{"formula": "BiSbSe3", "sg": "Cc", "case": "+1% (100) biaxial strain", "xc": "WC", "mean atomic volume [Å3/atom]": 26.9}
{"formula": "Ga2AlSbAs2", "sg": "I-4m2", "xc": "DFT (PBE)", "mean atomic volume [Å3/atom]": 25.7}
{"formula": "Sc2TaVO8", "sg": "I-4", "xc": "PET-MAD-S 1.6 (machine-learned potential)", "mean atomic volume [Å3/atom]": 10.7}
{"formula": "Sr2ZrRuO6", "sg": "Pmna", "xc": "vdW-DF2", "mean atomic volume [Å3/atom]": 14.2}
{"formula": "LiBiS2", "sg": "P4/mmm", "case": "+0.75% (001) biaxial strain", "xc": "CHGNet 0.3.0 (machine-learned potential)", "mean atomic volume [Å3/atom]": 22.4}
{"formula": "wurtzite aluminium antimonide", "measured": "AlSb (F-43m): volume = 28.86 Å³/atom (diffraction)", "xc": "PW91", "mean atomic volume [Å3/atom]": 30.0}
{"formula": "ordered Ga0.5Al0.5P", "sg": "Cm", "case": "uniaxially strained by -1.2% along [010]", "xc": "GFN1-xTB (tight binding)", "mean atomic volume [Å3/atom]": 21.8}
{"formula": "ScInAl2O6", "sg": "P-3m1", "xc": "DFT (PBE)", "mean atomic volume [Å3/atom]": 10.9}
{"formula": "CdGeNBi", "sg": "P3m1", "xc": "DFT (PBE)", "mean atomic volume [Å3/atom]": 24.1}
{"formula": "Pb3CGe2", "sg": "Cm", "xc": "vdW-DF-cx", "mean atomic volume [Å3/atom]": 28.0}
{"formula": "Co3Pd", "sg": "Imm2", "case": "-3.6% (010) biaxial strain", "xc": "MEAM (force field)", "mean atomic volume [Å3/atom]": 11.9}
{"formula": "aluminum(III) oxide", "sg": "R-3", "case": "-0.8% (0001) biaxial strain", "measured": "unstrained Al2O3 (R-3c): volume = 8.47 Å³/atom (diffraction)", "xc": "DFT (PBEsol)", "mean atomic volume [Å3/atom]": 9.0}
{"formula": "PbSi7C4Ge4", "sg": "P3m1", "xc": "SevenNet-l3i5 (machine-learned potential)", "mean atomic volume [Å3/atom]": 16.7}
{"formula": "ordered Ge0.5Si0.5O2", "sg": "F-43m", "xc": "MACE-MPA-0 (machine-learned potential)", "mean atomic volume [Å3/atom]": 19.2}
{"formula": "CrWN2", "sg": "R-3m", "xc": "DFT (PBEsol)", "remark": "not the ground state", "mean atomic volume [Å3/atom]": 9.3}
{"formula": "FeNiO2", "sg": "C2/m", "case": "-1% (100) biaxial strain", "xc": "DFT (PBE)", "mean atomic volume [Å3/atom]": 9.5}
{"formula": "PbCdSnTe4", "sg": "R3m", "xc": "rev-vdW-DF2", "mean atomic volume [Å3/atom]": 32.7}
{"formula": "iron difluoride", "sg": "P42/mnm", "case": "uniaxially strained by +2% along [110]", "measured": "unstrained FeF2 (P42/mnm): volume = 12.17 Å³/atom (diffraction)", "xc": "DFT (PBEsol)", "remark": "not the ground state", "mean atomic volume [Å3/atom]": 11.8}
{"formula": "CdPbS2", "sg": "P4/mmm", "xc": "PET-OMat-S (machine-learned potential)", "mean atomic volume [Å3/atom]": 24.1}
{"formula": "Rb4HCl3", "sg": "P4/mmm", "xc": "PET-OMat-S (machine-learned potential)", "mean atomic volume [Å3/atom]": 36.0}
{"formula": "HfPbSi2O8", "sg": "I-4m2", "xc": "DFT (PBEsol)", "mean atomic volume [Å3/atom]": 11.2}
{"formula": "silicon(IV) sulfide", "sg": "P6222", "measured": "SiS2 (I-42d): volume = 21.34 Å³/atom (diffraction)", "xc": "DFT (PBEsol)", "mean atomic volume [Å3/atom]": 26.0}
{"formula": "Pb2ScTaS6", "sg": "C2/m", "xc": "PET-OMat-S (machine-learned potential)", "mean atomic volume [Å3/atom]": 23.2}
{"formula": "Nb4CN3", "sg": "Pmm2", "case": "under an applied pressure of 3 GPa", "xc": "PET-OMat-S (machine-learned potential)", "mean atomic volume [Å3/atom]": 11.2}